Computed values

Calculations on Ag1 C2 N3 (No. 63) (under uniaxial strain of +2% in the [001] direction) with GGA-PBEsol (remark: doubtful) yield a m_h* (harmonic average over directions) of 1.189 mₑ.
With r2SCAN+D3(BJ), we obtain for F8 I1 O2 Sb1 (No. 14) (pressure: 6 GPa) a mean atomic volume of 11.4 Å^3/atom. Measurements on F8 I1 O2 Sb1 (P21/c) at ambient pressure find a volume of 14.60 Å³/atom (diffraction).
With PBEsol+DMFT, we obtain for S8 Sn1 Ta1 Ti1 V1 (No. 10) a theoretical band-gap energy of 0.00 eV.
With GGA-PBEsol, we obtain for Ag3 Cu4 Rh1 (No. 139) a mean atomic volume of 13.6 Å^3/atom.
With vdW-DF-cx, we obtain for Ag2 Hg1 Sc3 (No. 123) a theoretical band-gap energy of 0.00 eV.
Calculations on Pt1 Se3 Sn1 (No. 1) (ordered, space group Cm) with r2SCAN+rVV10 yield a mean atomic volume of 23.8 Å^3/atom.
With M05-2X, we obtain for Au1 F6 V1 (No. 148) (under uniaxial strain of +2% in the [0001] direction) a theoretical band-gap energy of 5.12 eV.
With GGA-PBEsol, we obtain for Cu3 Se2 Tl1 (No. 12) a mean atomic volume of 18.8 Å^3/atom.
With MACE-MPA-0 (machine-learned potential), we obtain for SrMgAl4 (F-43m) (remark: without LO-TO splitting) a highest phonon wavenumber at q = 0 (without LO–TO splitting) of 278 1/cm.
With HSE, we obtain for Cu2 Mg1 Zn6 (No. 12) (keeping the MgAu2Zn6 lattice) a theoretical band-gap energy of 0.00 eV.
Calculations on Ge2 Sb2 Sr1 (No. 166) with mBEEF (remark: doubtful: the gap is so narrow that the bands may be crossed or inverted) yield a theoretical lowest direct band-gap energy E_dir of 0.105 eV.
Calculations on N2 Np1 (No. 225) with r²SCAN yield an average DOS within approximately ±0.2 eV of the Fermi level of 0.815 states/eV per atom, a ⟨v_F⟩ of 1.966 10⁵ m/s, a degree of spin polarisation around E_F of 100 %, a Hill shear modulus of 107.8 GPa, a Young's modulus (Voigt–Reuss–Hill average) of 280.5 GPa and a C11 of 484.2 GPa.
With optB88-vdW, we obtain for ZrTaSTe3 (P3m1) (-1.5% biaxial strain in the (0001) plane) a mean atomic volume of 26.4 Å^3/atom.
Calculations on Fe1 Mo1 P2 Sr1 (No. 119) (↑↑ spin arrangement) with HISS yield a theoretical band-gap energy of 0.00 eV.
With HSE, we obtain for As1 Ca1 Li2 P1 (No. 42) (ordered, space group Fmm2) (remark: doubtful) a theoretical band-gap energy of 0.21 eV.
Calculations on Fe5 Pb1 (No. 123) with GGA-PBEsol yield a C13 of 101.8 GPa, a C33 of 139.5 GPa, a C44 of 61.23 GPa, a largest single-site spin moment (m_max) of 2.596 μB, a Poisson's ratio ν_H in the Hill approximation of 0.337 and a longitudinal sound speed in the polycrystalline material of 4.209 km/s.
With PET-MAD-S 1.6+D3(BJ) (machine-learned potential), we obtain for As1 Br1 Po1 (No. 156) a Hill shear modulus of 18.39 GPa, a Young's modulus (Voigt–Reuss–Hill average) of 47.11 GPa, a C11 of 65.55 GPa, a C12 of 19.46 GPa, a C13 of 24.81 GPa and a C33 of 53.47 GPa.
With DFT-LDA, we obtain for Zr4AgC2Bi (P-6m2) a theoretical band-gap energy of 0.00 eV.
Calculations on Pd7Ge (Fm-3m) (+2.4% biaxial strain in the (001) plane) with optB88-vdW yield an average DOS within approximately ±0.2 eV of the Fermi level of 1.279 states/eV per atom.
With DD-RSH-CAM, we obtain for Rb4ZrTiAs4 (I222) (on the lattice of Rb4ZrTiSb4) a theoretical lowest direct band-gap energy E_dir of 1.506 eV.
Calculations on In3AlP4 (Cm) with HSE06@PBE yield a theoretical band-gap energy of 1.87 eV. Experimentally, In3AlP4 (alloy, P63mc) has a band gap of 2.05 eV (nanostructure, 300 K, cathodoluminescence).
With rSCAN, we obtain for ordered Mg0.5Zn0.25Hg0.25Se (No. 8) (under uniaxial strain of -1% in the [100] direction) a theoretical band-gap energy of 1.51 eV.
With DFT-LDA, we obtain for Al1 Na1 O8 W2 (No. 164) a ΔH_f of -2.57 eV per atom.
Calculations on LaPtAlO6 (P312) with OFR2 yield an average DOS within approximately ±0.2 eV of the Fermi level of 0.890 states/eV per atom.
With DFT-LDA, we obtain for Al1 In2 Sb3 (No. 139) an average DOS within approximately ±0.2 eV of the Fermi level of 0.606 states/eV per atom.
Calculations on Ni1 Ti2 Zn5 (No. 139) (biaxially strained by -1% in the (110) plane) with r²SCAN yield a unit-cell parameter a of 3.881 angstrom, a length of lattice vector c of 14.64 angstrom, a density of 7.253 g/cc, a mean nearest-neighbour distance of 2.601 angstrom, a shortest Zn–X distance (X in the first shell) of 2.567 angstrom and a longest center-to-vertex distance in the Zn coordination polyhedron of 2.841 angstrom.
With GGA-PBEsol, we obtain for CaMg2AsSb (P3m1) a theoretical lowest direct band-gap energy E_dir of 1.020 eV.
With GGA-PBEsol, we obtain for PdCo2Pt5Ni2 (P2/m) (-2% uniaxial strain along [100]) a mean atomic volume of 13.2 Å^3/atom.
Calculations on Cu2 S2 Se2 Si1 Zn1 (No. 42) (pressure: 12 GPa) with GGA-PBEsol yield a conduction-band effective mass of 0.19 mₑ.
Calculations on ordered ZnSe0.2Te0.8 (No. 82) with MACE-MPA-0 (machine-learned potential) yield a C44 of 29.91 GPa, a Poisson's ratio ν_H in the Hill approximation of 0.303, a longitudinal sound speed in the polycrystalline material of 3.754 km/s, a S-wave velocity of the polycrystalline material of 1.996 km/s and a Debye temperature derived from elastic moduli of 217.4 K.
With PET-OMat-S (machine-learned potential), we obtain for Ir3 Mo1 Si5 (No. 156) a Hill shear modulus of 54.17 GPa, a Young's modulus (Voigt–Reuss–Hill average) of 148.6 GPa, a C11 of 273.5 GPa, a C12 of 153.9 GPa, a C13 of 154.4 GPa and a C33 of 267.1 GPa.
Calculations on C4 Cu1 Ga1 N4 (No. 215) with HSE yield a mean atomic volume of 20.2 Å^3/atom.